DFT results

Mg4PtPdGe2 (space group P-6m2) by r2SCAN → cell length a 4.383 Å, c 8.514 Å, crystal density 6.377 g/cm3, average nearest-neighbor distance 2.680 Å
monoclinic LuFCl2 (space group No. 15), at 16 GPa by r2SCAN → cell length a 8.414 Å, cell length b 5.207 Å, c 6.504 Å, crystal density 6.680 g/cm3, average nearest-neighbor distance 2.332 Å, shortest Cl–neighbor distance in the first coordination shell 2.593 Å
trigonal CsNaZn2P2 (space group No. 164) by r2SCAN → cell length a 4.050 Å, c 10.06 Å, crystal density 4.049 g/cm3, average nearest-neighbor distance 2.701 Å
orthorhombic In3GaP3As (space group No. 38) by r2SCAN → cell length a 4.136 Å, cell length b 8.256 Å, c 11.70 Å, crystal density 4.836 g/cm3, average nearest-neighbor distance 2.472 Å
B2 NiAl (space group No. 221) by r2SCAN → cell length a 2.863 Å, crystal density 6.060 g/cm3, average nearest-neighbor distance 2.480 Å, average distance d_avg from Al to the 8 nearest atoms 2.480 Å; vs lab value: a = 2.88 Å, density 5.86 g/cm³
hexagonal SiO2 (space group No. 182) by r2SCAN → cell length a 5.036 Å, c 8.565 Å, crystal density 2.121 g/cm3, average nearest-neighbor distance 1.606 Å, shortest O–neighbor distance in the first coordination shell 1.602 Å, distance from oxygen to the furthest atom in its first coordination sphere 1.611 Å; vs lab value: a = 5.01 Å (β-tridymite (intermediate)); SiO2 (amorphous): density 2.27 g/cm³ (300 K)
monoclinic Rb2ZrClI3Br2 (space group No. 8) by r2SCAN → cell length a 10.61 Å, cell length b 11.71 Å, c 7.696 Å, crystal density 3.947 g/cm3, average nearest-neighbor distance 2.862 Å, β angle of the conventional unit cell 132.5 deg
tetragonal Al2AsSb (space group No. 115), -1.5% uniaxial strain along [110] by r2SCAN → cell length a 4.171 Å, c 5.965 Å, crystal density 4.011 g/cm3, average nearest-neighbor distance 2.532 Å, shortest As–neighbor distance in the first coordination shell 2.499 Å, distance from arsenic to the furthest atom in its first coordination sphere 2.499 Å